First-principles data

formula & symmetry & system & method & result & expt. \\
\hline
monoclinic Sc$_3$ZrN$_3$ & C2/m & spin-orbit: if heavy & r2SCAN & logarithmic mean energy of the phonons that couple 33.8 meV; London penetration depth without defects in r2SCAN, with any correction for spin-orbit coupling 79 nm; coherence length without defects in r2SCAN, with any correction for spin-orbit coupling 424 nm; spread of the superconducting gap over the Fermi surface in r2SCAN, with any correction for spin-orbit coupling 172 %; product of λ and the phonons' mean square energy in r2SCAN, with any correction for spin-orbit coupling 696 meV² & - \\
orthorhombic Ag$_2$HgSiSe$_3$S & Pmn2$_1$ & - & r²SCAN+rVV10 & magnetic moment 0.0 μB/atom & - \\
monoclinic BeSiAsP & Cc & - & phonons at Γ and the response to a field (r²SCAN) & static permittivity, as AMSET was given it 10.3; polar phonon's effective energy 59 meV & - \\
rhombohedral V$_3$W$_5$ & R-3m & - & r2SCAN & formation energy -0.1 eV/atom & - \\
orthorhombic Y$_2$Co$_3$Al$_9$(310) surface & Cmcm & spin-unpolarized & r2SCAN & surface energy 1.7 J/m2 & - \\
cubic In$_4$SnSe$_4$ & Pa-3 & - & r²SCAN+rVV10 & lowest optical vibration at Γ 35 cm⁻¹; highest vibration at Γ, with the longitudinal shift 224 cm⁻¹; polar coupling factor 1/ε∞ − 1/ε0 0.0364 & - \\
Sc5O5N & Cm & - & r2SCAN & volume 12 Å³/atom & - \\
hexagonal Nb$_2$CdC & P6$_3$/mmc & - & r2SCAN & shear modulus 89 GPa; Young's modulus 225 GPa & - \\
rhombohedral Pd$_3$Se$_2$ & R32 & - & isotropic Eliashberg theory in r²SCAN & superconducting temperature by isotropic Eliashberg theory 0.0 K & - \\
monoclinic AgZnInSe$_3$ & Cm & - & G0W0 from r²SCAN, with spin-orbit coupling where it matters, at 300 K & density-of-states mass of the electrons by G0W0 0.10 mₑ & - \\
tetragonal CaTe$_3$O$_8$ & P4$_2$/m & - & r2SCAN & volume 13 Å³/atom & CaTe3O8 (C2/c): volume = 13.37 Å³/atom (diffraction) \\
orthorhombic Na$_2$Mg$_3$F$_8$ & Cmcm & - & r²SCAN+rVV10 & magnetic moment 0.0 μB/atom & - \\
orthorhombic Ba$_3$Au$_4$Sn$_4$(112) surface & Immm & - & r2SCAN & work function 3.5 eV & - \\
quadruple perovskite Al$_4$Mn$_3$YO$_{12}$ & - & - & r²SCAN+U & formation energy -3.0 eV/atom & - \\
Sc2TiPt3 & Immm & - & revTPSS & calculated band gap 0.0 eV & - \\
NdGaO3 & Pnma & temperature: 300, carriers: electrons, doping: 19 & AMSET in r²SCAN & mobility of electrons at 300 K by AMSET 85 cm²/(V s); Seebeck coefficient with 10¹⁹ electrons per cm³ at 300 K by AMSET -160 μV/K; peak power factor with electrons at 300 K by AMSET 3.6 μW/(cm K²) & - \\